* potassium metaborate (KBO$_2$) (R$\bar{3}$c, rhombohedral): r²SCAN0 volume 14.0 Å³/atom [expt.: volume 14.37 Å³/atom (diffraction)]
* gadolinium hexaboride (GdB$_6$) (Pm$\bar{3}$m, cubic): r²SCAN+D4 ΔE$_f$ -0.51 eV per atom
* rock-salt BaO (Fm-3m): B3LYP (remark: of the electrons alone, at long wavelengths) refractive index 1.90, refractive index anisotropy (Δn) 0.000 [expt.: refractive index 1.98 (rock-salt, at 589 nm)]
* CeSi (Pnma): rev-vdW-DF2 volume 23.1 Å³/atom [expt.: volume 24.42 Å³/atom (diffraction)]
* tetragonal RhTi: vdW-DF3-opt2 lattice parameter along the a axis 2.938 Å, lattice constant c 3.392 Å [expt.: a = 2.95, c = 3.36 Å (tetragonally distorted CsCl type)]
* Be2(BO3)(OH) (Pbca): revPBE+D3 volume 8.2 Å³/atom [expt.: volume 8.26 Å³/atom (diffraction)]
* manganese metasilicate clinopyroxene: MS2 local spin moment on Mn 4.14 Bohr magnetons
* orthorhombic perovskite strontium hafnate (Pnma, orthorhombic): r2SCAN meta-GGA cohesive energy E$_{coh}$ 6.99 eV per atom